Calculated properties

rhombohedral Nb3Se8Zr [#166], +2.4% biaxial strain in the (0001) plane
functional: HSE
theoretical E_gap: 0.00 eV

Ba3ZrTi2O9 [Pmm2], +3% biaxial strain in the (010) plane
functional: rigid-ion Morse (force field)
volume: 14.0 A^3/atom

GeZnSi2O6 [P3m1]
functional: GGA-PBEsol
volume: 10.2 A^3/atom

CdTe [I4/mmm]
functional: LDA
volume: 29.4 A^3/atom
measured: CdTe (F-43m): volume = 34.01 Å³/atom (diffraction)

orthorhombic Co2FeRh [#25]
functional: PBEsol+SOC
remark: not the ground state
near-Fermi-level density of states (DOS, window half-width ≈ 0.2 eV): 1.442 states/eV per atom
maximum spin magnetic moment on a single atom: 2.448 μ_B
largest single-atom μ_orb (magnitude): 0.074 μ_B
ΔE (vs. I-4m2 phase): 4.11 meV/atom

Sr5Ca [P4/mmm]
functional: HSE
remark: doubtful: it includes the strain energy of another functional's geometry
heat of formation: 0.05 eV/atom

monoclinic C4H9PO4S [#7]
functional: rVV10
heat of formation: -0.52 eV/atom

cubic CoCu4In [#216], +1.6% biaxial strain in the (001) plane, other dimensions held
functional: r²SCAN
remark: doubtful: the average over energy may be far from the value at the Fermi level itself, and can even change the other way
near-Fermi-level density of states (DOS, window half-width ≈ 0.2 eV): 0.833 states/eV per atom

chalcopyrite As2GeMg, +2.4% biaxial strain in the (100) plane
functional: GGA-PBEsol
conduction-band effective mass: 0.06 m_0

monoclinic C4HN5 [#14], at 2 GPa
functional: DD-r2SCANH
theoretical Eg^dir: 6.462 eV

V10Os [C2/m]
functional: r2SCAN+rVV10
volume: 13.1 A^3/atom

Mo4TaN4 [I4/m]
functional: RPA@r2SCAN
heat of formation: -0.44 eV/atom